Calculations on Co3PtCu4 [P2/m] with r²SCAN yield a cell length a of 5.275 Å, a b-axis lattice constant of 2.619 Å and a cell parameter along the c axis of 6.921 Å. Calculations on Zn substituting for In in InAl3PAs3 [Pmm2] (1 in 4) with r²SCAN yield a cell length a of 4.008 Å, a b-axis lattice constant of 4.011 Å, a cell parameter along the c axis of 11.53 Å, a mean distance between the dopant and its 4 nearest neighbours of 2.458 Å and a volume change per atom of -1.483 %. With r²SCAN, we obtain for Zr2Ni2Sn [P42/mnm] a cell length a of 7.065 Å, a cell parameter along the c axis of 6.825 Å, a density ρ of 8.161 g/cm3, a mean distance to the closest neighbouring atom of 2.623 Å and a minimum nearest-neighbour distance of 2.515 Å. In experiments on it, a = 7.032, c = 6.801 Å (single crystal, single-crystal X-ray diffraction). Calculations on a Bi-for-Ni substitution (BiNi) in Cu3Au-type PtNi3 (1/24 substitution) with GGA-PBEsol yield a cell length a of 3.639 Å, a mean distance between the dopant and its 12 nearest neighbours of 2.676 Å and a volume change per atom of 3.250 %. Calculations on a Se-for-As substitution (SeAs) (site 1 of 3) in In5Al3P5As3 [P3m1] (1/9 substitution) with r²SCAN yield a cell length a of 4.103 Å, a cell parameter along the c axis of 27.08 Å, a mean distance between the dopant and its 4 nearest neighbours of 2.650 Å and a volume change per atom of 0.261 %. Calculations on GaAl3P3Bi [R3m] with HSE06 yield a cell length a of 8.041 Å, a cell parameter along the c axis of 9.827 Å, a density ρ of 4.097 g/cm3, a mean distance to the closest neighbouring atom of 2.436 Å and an average nearest-neighbor distance around P (CN = 4) of 2.414 Å. Calculations on Na substituting for Pd in PdSe2 [Pa-3] (1 in 8) with r²SCAN yield a cell length a of 6.298 Å, a mean distance between the dopant and its 6 nearest neighbours of 2.842 Å and a volume change per atom of 2.977 %. With r²SCAN, we obtain for Ga substituting for B (3-fold site) in Ti3B4 [C2/m] (1 in 20) a cell length a of 4.497 Å, a b-axis lattice constant of 13.88 Å, a cell parameter along the c axis of 3.068 Å, a mean distance between the dopant and its 3 nearest neighbours of 1.994 Å and a volume change per atom of 3.339 %. With r²SCAN, we obtain for Ti24Al8C15P [P3m1] a cell length a of 6.191 Å and a cell parameter along the c axis of 18.66 Å. Calculations on Ca3VN3 [Cmcm] with HSE06 yield a cell length a of 8.480 Å, a b-axis lattice constant of 10.32 Å and a cell parameter along the c axis of 5.050 Å. When it is measured, a = 8.536, b = 10.377, c = 5.064 Å (diffraction, on the paper's own axes). With r²SCAN, we obtain for Sn substituting for Ti in L12 TiPd3 [Pm-3m] (1 in 8) a cell length a of 3.911 Å, a mean distance between the dopant and its 12 nearest neighbours of 2.817 Å and a volume change per atom of 1.054 %. With r²SCAN, we obtain for an Au-for-Pd substitution (AuPd) (site 3 of 3) in Ti4Pd5Zn [P4/mmm] (1/20 substitution) a cell length a of 2.826 Å, a cell parameter along the c axis of 18.90 Å, a mean distance between the dopant and its 12 nearest neighbours of 2.777 Å and a volume change per atom of 0.441 %. Calculations on Ba2CuO2F [R-3m] with r²SCAN yield a cell length a of 4.224 Å and a cell parameter along the c axis of 25.06 Å. With r²SCAN, we obtain for an As-for-Si substitution (AsSi) (8-fold site) in Hf5Si4 [P63/mcm] (with 6.25% arsenic) a cell length a of 8.117 Å, a cell parameter along the c axis of 5.571 Å, a mean distance between the dopant and its 8 nearest neighbours of 2.685 Å and a volume change per atom of 0.396 %. With r²SCAN, we obtain for Ca3Hf2TaN6 [C2/m] a cell length a of 14.52 Å, a b-axis lattice constant of 3.238 Å, a cell parameter along the c axis of 6.705 Å, a density ρ of 8.135 g/cm3, a mean distance to the closest neighbouring atom of 2.248 Å and a cell angle beta (conventional cell) of 106.0 °. Calculations on 6H hexagonal perovskite Ba3SrTa2O9 with r²SCAN yield a cell length a of 6.084 Å and a cell parameter along the c axis of 15.46 Å. As measured, it has a = 6.078, c = 15.336 Å (diffraction).